{"compound": "cubic MoMnBa2O6", "space_group": "Fm-3m", "system": "P = 10 GPa", "method": "DFT (r2SCAN)", "remark": "doubtful", "DOS within ~0.2 eV of E_F [states/eV per atom]": 0.340, "degree of spin polarisation around E_F [%]": -38.94, "maximum spin magnetic moment on a single atom [μB]": 2.756, "experimental value": "MoMnBa2O6 (cubic rock-salt-ordered double perovskite, Fm-3m) at ambient pressure: ordered moment 4.04 μB (powder, for Mn, neutron diffraction)"}
{"compound": "Mn2B", "space_group": "Fddd", "method": "rVV10", "DOS within ~0.4 eV of E_F [states/eV per atom]": 0.994}
{"compound": "rhombohedral TcCsI6", "space_group": "R-3m", "method": "DFT (LDA)", "remark": "without LO-TO splitting", "highest-frequency Γ mode without LO–TO splitting [cm^-1]": 179}
{"compound": "hexagonal Co5NiGe3", "space_group": "P6_3/mcm", "system": "P = 6 GPa", "method": "PBEsol+SOC", "net spin moment [μB per atom]": 0.17}
{"compound": "orthorhombic MoW3S8", "space_group": "Imm2", "method": "r2SCAN+D3(BJ)", "a [Å]": 3.169, "cell length b [Å]": 24.75, "cell length c [Å]": 5.490, "mass per unit volume [g/cc]": 6.972, "average distance from each atom to its closest neighbor [Å]": 2.402, "shortest W nearest-neighbour distance [Å]": 2.397}
{"compound": "monoclinic SnTa2O6", "space_group": "C2/c", "system": "+2% axial strain in the [010] direction", "method": "DFT (r2SCAN)", "total energy per atom referenced to zero strain [meV per atom]": 2.520, "uniaxial stress σ (positive in tension) [GPa]": 3.162}
{"compound": "trigonal Na5RbAs2", "space_group": "P3m1", "method": "DFT-PBEsol", "K_0 [GPa]": 17}
{"compound": "trigonal MoNi2S2Se4", "space_group": "P3m1", "method": "rVV10", "computed electronic band gap [eV]": 0.00}
{"compound": "monoclinic Ti3Zr2Ge4", "space_group": "P2_1/c", "system": "P = 8 GPa", "method": "DFT-PBEsol", "DOS within ~0.4 eV of E_F [states/eV per atom]": 0.579}
{"compound": "hexagonal AgCuBi2O4", "space_group": "P-6m2", "method": "DFT-PBEsol", "cell volume per atom [A^3/atom]": 17.6}
{"compound": "tetragonal HfVS4", "space_group": "I-4", "system": "ferromagnetic (101) planes stacked antiferromagnetically", "method": "MS-B86bl", "net spin moment [μB per atom]": 0.00}
{"compound": "AgCd2GaO4", "space_group": "C2", "method": "DFT-PBEsol", "computed electronic band gap [eV]": 0.00}
{"compound": "monoclinic NbTaN2", "space_group": "Pm", "system": "Pm site ordering, fraction of unlike pairs = 42%", "method": "DFT (r2SCAN)", "enthalpy of formation [eV per atom]": -1.38}
{"compound": "RhNi7", "space_group": "Fm-3m", "method": "r2SCAN+rVV10", "DOS within ~0.2 eV of E_F [states/eV per atom]": 1.191, "degree of spin polarisation around E_F [%]": -73.91, "maximum spin magnetic moment on a single atom [μB]": 0.877}
{"compound": "tetragonal CuUAs2", "space_group": "P4/nmm", "method": "DFT (r2SCAN)", "DOS within ~0.2 eV of E_F [states/eV per atom]": 0.686, "degree of spin polarisation around E_F [%]": 79.60, "maximum spin magnetic moment on a single atom [μB]": 2.244}
{"compound": "triclinic C6Al2Cl10N2Te4", "space_group": "P-1", "method": "r2SCAN+rVV10", "cell volume per atom [A^3/atom]": 24.5}
{"compound": "trigonal Ti2WTa3C6", "space_group": "P-3m1", "method": "hybrid DFT (HSE06)", "DOS within ~0.4 eV of E_F [states/eV per atom]": 0.257}
{"compound": "triclinic C4H15B11Br6Si", "space_group": "P-1", "method": "r2SCAN+rVV10", "remark": "doubtful", "hole conductivity effective mass (directional harmonic mean) [mₑ]": 2.323}
{"compound": "stannite SnHgCu2S4", "system": "under biaxial strain of -1% in the (001) plane", "method": "hybrid DFT (HSE06)", "computed electronic band gap [eV]": 0.80, "experimental value": "unstrained SnHgCu2S4 (I-42m): optical gap 0.9 eV (at an unstated temperature)"}
{"compound": "rhombohedral AlGa6P6Sb", "space_group": "R3m", "method": "DFT (r2SCAN)", "computed electronic band gap [eV]": 0.24}
{"compound": "AuAgCo2In2", "space_group": "P3m1", "method": "PBEsol+SOC", "DOS within ~0.2 eV of E_F [states/eV per atom]": 0.958, "maximum spin magnetic moment on a single atom [μB]": 1.279, "maximum magnitude of the site-projected orbital moment [μB]": 0.119}
{"compound": "rhombohedral Pb4S3", "space_group": "R-3m", "method": "DFT (r2SCAN)", "enthalpy of formation [eV per atom]": -0.45}
{"compound": "orthorhombic Pb4SSe3", "space_group": "Cmmm", "method": "PET-OMAD-S (machine-learned potential)", "cell volume per atom [A^3/atom]": 27.8}
{"compound": "hexagonal Ni2Pd3Ba", "space_group": "P6/mmm", "method": "DFT-PBEsol", "DOS within ~0.2 eV of E_F [states/eV per atom]": 1.251, "arithmetic mean of the Voigt and Reuss shear moduli [GPa]": 50.06, "aggregate Young's modulus Y (VRH) [GPa]": 132.4, "second-order elastic constant C11 [GPa]": 169.8, "second-order elastic constant C12 [GPa]": 86.42, "second-order elastic constant C13 [GPa]": 100.3}
{"compound": "orthorhombic Hf2PbBaO6", "space_group": "Pmm2", "method": "DFT (r2SCAN)", "enthalpy of formation [eV per atom]": -3.31}
{"compound": "Al3N2Sb", "space_group": "Immm", "method": "DFT-PBEsol", "DOS within ~0.2 eV of E_F [states/eV per atom]": 0.234}
{"compound": "Zr8Pt4Zn3Hg", "space_group": "Immm", "system": "+1.5% biaxial strain in the (001) plane", "method": "DFT (r2SCAN)", "cell volume per atom [A^3/atom]": 18.9}
{"compound": "tetragonal Au3AgPd20", "space_group": "I4/mmm", "system": "+1.6% axial strain in the [110] direction", "method": "EAM (force field)", "total energy per atom referenced to zero strain [meV per atom]": 0.864, "uniaxial stress σ (positive in tension) [GPa]": 1.155}
{"compound": "hexagonal PdPt2La3Mg3", "space_group": "P-62m", "method": "PET-OMat-S (machine-learned potential)", "K_0 [GPa]": 65}
{"compound": "monoclinic RuTa5", "space_group": "C2/m", "system": "under biaxial strain of -0.5% in the (001) plane", "method": "DFT (r2SCAN)", "cell volume per atom [A^3/atom]": 17.1}
{"compound": "ScIn3C3", "space_group": "P63/mmc", "method": "WC", "computed minimum direct band gap [eV]": 0.421}
{"compound": "orthorhombic CuCo5Ni2", "space_group": "Cmmm", "method": "PBEsol+SOC", "DOS within ~0.2 eV of E_F [states/eV per atom]": 1.104, "maximum spin magnetic moment on a single atom [μB]": 1.630, "maximum magnitude of the site-projected orbital moment [μB]": 0.078}